Simulation summary

hexagonal FeTe, -0.5% uniaxial strain along [0001] | PBEsol | cell volume per atom 17.3 A^3/atom; vs experimental value: unstrained FeTe (P63/mmc): volume 17.67 Å³/atom (diffraction)
chalcopyrite ZnGeP$_2$ | WC | cell volume per atom 19.8 A^3/atom; vs experimental value: volume 20.05 Å³/atom (diffraction)
WC-type NbN, +0.5% biaxial strain in the (0001) plane | PBE | cell volume per atom 11.0 A^3/atom; vs experimental value: unstrained NbN (P-6m2): volume 10.44 Å³/atom (diffraction)
ordered Ge$_{0.25}$Si$_{0.75}$ (Cm) | Tersoff (force field) | cell volume per atom 22.7 A^3/atom
marcasite-type FeSe2 (Pnnm) | PET-OMAD-S (machine-learned potential) | cell volume per atom 15.9 A^3/atom; vs experimental value: volume 16.48 Å³/atom (50 K, diffraction)
ordered Ga$_{0.75}$Al$_{0.25}$P (Pmm2) | GFN1-xTB (tight binding) | cell volume per atom 22.2 A^3/atom
InGaO3 (R32), -0.75% biaxial strain in the (0001) plane | PBE | cell volume per atom 11.5 A^3/atom; vs experimental value: unstrained InGaO3 (P63/mmc): volume 11.42 Å³/atom (diffraction)
FeCuB (Fdd2) | PBE | cell volume per atom 10.0 A^3/atom
ordered Si$_{0.5}$Ge$_{0.5}$ (I$\bar{4}$m2) | PBE | cell volume per atom 22.1 A^3/atom
In$_2$Ga$_2$P$_3$Sb (Amm2) | PET-OMAD-S (machine-learned potential) | cell volume per atom 24.7 A^3/atom
ScPb$_2$TaO$_6$ (P4/mmm) | MACE-MPA-0+D3(BJ) (machine-learned potential) | cell volume per atom 13.6 A^3/atom
AuCu$_5$Sn$_6$ (P$\bar{3}$m1), -0.75% uniaxial strain along [0001] | PBEsol | cell volume per atom 18.9 A^3/atom